Calculated properties

Calculations on the sodium aluminum silicide NaAlSi (P4/nmm) (at p = 2 GPa) with PET-OMAD-S (machine-learned potential) yield a bulk modulus of 48 GPa.
Calculations on metacinnabar (mercury sulfide) with PBEsol yield a bulk modulus of 60 GPa. As measured, HgS (phase not stated) has a bulk modulus of 68.6 GPa.
Calculations on scheelite-type calcium molybdate (I41/a) with PET-OMAD-S (machine-learned potential) yield a bulk modulus of 81 GPa. When CaMoO4 (I41/a) is measured, the bulk modulus is 83 GPa.
With PBEsol, we obtain for the beryllium magnesium zinc telluride BeMgZnTe3 (P3m1) a bulk modulus of 47 GPa.
Calculations on Ga3BP4 (P-43m) with PBE yield a bulk modulus of 93 GPa.
With PBEsol, we obtain for GaBAs2 (P-4m2) (+2.4% biaxial strain in the (001) plane) a bulk modulus of 85 GPa.
Calculations on WSiC2 (R3m) with PET-OMAD-S (machine-learned potential) yield a bulk modulus of 228 GPa.
With PBEsol, we obtain for the yttrium scandium aluminum nitride YScAl2N4 (R-3m) a bulk modulus of 214 GPa.
With PET-OMAD-S (machine-learned potential), we obtain for the lithium copper germanide LiCu2Ge (Fm-3m) a bulk modulus of 98 GPa.
Calculations on δ-Pd2Al3 with PBEsol yield a bulk modulus of 141 GPa.
With SevenNet-l3i5 (machine-learned potential), we obtain for the strontium palladium selenide Sr2PdSe3 (Immm) a bulk modulus of 45 GPa.
With MACE-MPA-0 (machine-learned potential), we obtain for intermetallic NiCu2Al (F-43m) a bulk modulus of 144 GPa.
Calculations on rock-salt TiC (Fm-3m) with PBEsol yield a bulk modulus of 267 GPa. Experiment gives TiC (Fm-3m) a bulk modulus of 242 GPa (rock-salt).
With PBEsol, we obtain for CdTe (cadmium telluride) (Cmc21) a bulk modulus of 41 GPa. As measured, CdTe (4-coordinated) has a bulk modulus of 42 GPa.
With PET-OMAD-S (machine-learned potential), we obtain for β-brass (CuZn) a bulk modulus of 123 GPa. As measured, it has a bulk modulus of 116 GPa.
Calculations on B2 nickel monoaluminide (at p = 2.5 GPa) with PBEsol yield a bulk modulus of 185 GPa. Experiment gives NiAl (Pm-3m) at ambient pressure a bulk modulus of 166 GPa.
Calculations on the magnesium lead sulfide MgPb3S4 (Pm-3m) with PBEsol yield a bulk modulus of 62 GPa.
With PET-MAD-S 1.6 (machine-learned potential), we obtain for Cu2RhPt (P4mm) a bulk modulus of 189 GPa.
Calculations on the scandium indium nitride ScInN2 (P4/mmm) (SL with (m, n) = (1, 1)) with PBEsol yield a bulk modulus of 194 GPa.
With PBEsol, we obtain for the potassium zinc arsenide K4ZnAs2 (R-3m) a bulk modulus of 16 GPa.
Calculations on the tantalum niobium nitride TaNbN (P3m1) with SevenNet-l3i5 (machine-learned potential) yield a bulk modulus of 253 GPa.
Calculations on zinc-blende AlP (F-43m) (at 2 GPa) with PBEsol yield a bulk modulus of 95 GPa. As measured, AlP (F-43m) at ambient pressure has a bulk modulus of 95 GPa.
With MACE-MPA-0 (machine-learned potential), we obtain for intermetallic NbIr (P4/mmm) a bulk modulus of 249 GPa. Experiment gives it a bulk modulus of 301 GPa (CuAu type).
Calculations on B2AsSb (R3m) ([0001] axis strained uniaxially by -0.75%) with PBEsol yield a bulk modulus of 121 GPa.
Calculations on HgZnSeTe (R3m) with PET-OMAD-S (machine-learned potential) yield a bulk modulus of 47 GPa.
Calculations on Al3Sb2As (I-4m2) with PBEsol yield a bulk modulus of 59 GPa.
With LDA, we obtain for body-centered cubic sodium a bulk modulus of 9 GPa. Experimentally, Na (Im-3m) has a bulk modulus of 6.6 GPa (bcc, single crystal, 300 K, adiabatic).
With PBE, we obtain for Ir2P (Fm-3m) a bulk modulus of 280 GPa. In the lab, it shows a bulk modulus of 306 GPa (cubic anti-fluorite (CaF2-type), 300 K, synchrotron powder XRD in diamond anvil cell).
With PBEsol, we obtain for intermetallic TiAgGa2 (I-4m2) a bulk modulus of 114 GPa.
With PBEsol, we obtain for TaSiC2 (P-6m2) a bulk modulus of 217 GPa.
Calculations on Al3PAsSb (Imm2) with PBEsol yield a bulk modulus of 69 GPa.
Calculations on NaCl-type yttrium monoselenide with PBEsol yield a bulk modulus of 88 GPa. When it is measured, the bulk modulus is 82 GPa.